Computed values

PBEsol gives rhombohedral K<sub>3</sub>TaSeTe<sub>3</sub> in R3m an atomic volume of 36 Å^3/atom.
r2SCAN gives rhombohedral Mo<sub>15</sub>Sn<sub>2</sub>Se<sub>19</sub> in R-3c (biaxially strained by -3% in the (0001) plane) an atomic volume of 22 Å^3/atom.
SevenNet-l3i5 (machine-learned potential) predicts that tetragonal Ba<sub>2</sub>AgLiTe<sub>2</sub>F<sub>2</sub> in P-4m2 has an atomic volume of 26 Å^3/atom.
HSE06 gives monoclinic KAgHgS<sub>2</sub> in C2/m (biaxially strained by -3% in the (010) plane) an atomic volume of 27 Å^3/atom.
r2SCAN predicts that rhombohedral Cs<sub>4</sub>Na<sub>4</sub>Tl<sub>4</sub>BiSb<sub>3</sub> in R3m has an atomic volume of 40 Å^3/atom.
PBEsol predicts that Y4Hf2As5P in Cm (+2.4% uniaxial strain along [010]) has an atomic volume of 22 Å^3/atom.
r²SCAN+SOC gives MgCd2Sc6In3 in C2/m an atomic volume of 22 Å^3/atom.
PET-OMat-S (machine-learned potential) gives hexagonal Ti<sub>2</sub>Sn in P6<sub>3</sub>/mmc (biaxially strained by +1.2% in the (10-10) plane) an atomic volume of 19 Å^3/atom. When unstrained Ti2Sn (P63/mmc) is measured, the volume is 17.81 Å³/atom (diffraction).
r2SCAN gives monoclinic Cu<sub>4</sub>LiAl in C2/m (uniaxially strained by +1% along [001]) an atomic volume of 12 Å^3/atom.
SevenNet-0+D3(BJ) (machine-learned potential) predicts that monoclinic C<sub>2</sub>N<sub>2</sub>O<sub>6</sub>S<sub>2</sub> in C2/c (6 GPa) has an atomic volume of 11 Å^3/atom.
EAM (force field) predicts that tetragonal W<sub>3</sub>Mo<sub>3</sub>Pt<sub>2</sub> in P-4m2 (biaxially strained by -1.2% in the (001) plane) has an atomic volume of 17 Å^3/atom.
r2SCAN gives beta-MoGe2 in I4/mmm (+1.5% uniaxial strain along [100]) an atomic volume of 15 Å^3/atom. Experiment gives unstrained MoGe2 (Pnma) a volume of 15.65 Å³/atom (diffraction).